Calculated properties

- Mo3In in Cmmm, No. 65: optB86b-vdW electronic DOS in a window of about ±0.2 eV centered on the Fermi energy 0.663 states/eV per atom, average Fermi velocity 4.861 10⁵ m/s
- Y2Fe2BC in Imma, No. 74: r²SCAN+rVV10 mean atomic volume 15 Å^3/atom
- Ca3MgN in Pm-3m, No. 221: HSE06 electronic DOS in a window of about ±0.2 eV centered on the Fermi energy 0.462 states/eV per atom
- Ta5Mo3 in Pmm2, No. 25: optB86b-vdW mean atomic volume 17 Å^3/atom
- ScRhZn4 in F-43m, No. 216, +2.4% [001] uniaxial strain, lateral dimensions fixed: PBEsol lowest Γ-point phonon frequency excluding acoustic modes (imaginary reported as negative) 88.28 cm^-1
- NiCuIn in F-43m, No. 216: PET-OMat-S (machine-learned potential) formation energy from the elements 0.1 eV/atom
- HSbS2 in C2/m: mBJ directional harmonic mean hole mass ⟨1/m_h*⟩⁻¹ 0.982 m₀
- InGa5Sb6 in P3m1, No. 156: MACE-MPA-0+D3(BJ) (machine-learned potential) (remark: without LO-TO splitting) maximum zone-center phonon frequency (no LO-TO splitting) 212 cm^-1
- CuAl3P2Se2 in P-4m2: PBEsol (remark: without LO-TO splitting) maximum zone-center phonon frequency (no LO-TO splitting) 444 cm^-1
- Li2TlAsBr6 in R-3, No. 148: PBEsol directional harmonic mean hole mass ⟨1/m_h*⟩⁻¹ 0.531 m₀, shear modulus (VRH average) 8.77 GPa, E_VRH 22.21 GPa, stiffness matrix element C11 34.27 GPa, stiffness matrix element C12 10.49 GPa
- Lu2C3N6 in R32: HSE06 mean atomic volume 15 Å^3/atom; vs expt.: volume = 15.16 Å³/atom (293 K, diffraction)
- Cd3HgS2Te2 in R3m, No. 160: PET-OMAD-S (machine-learned potential) lowest Γ-point phonon frequency excluding acoustic modes (imaginary reported as negative) 21.81 cm^-1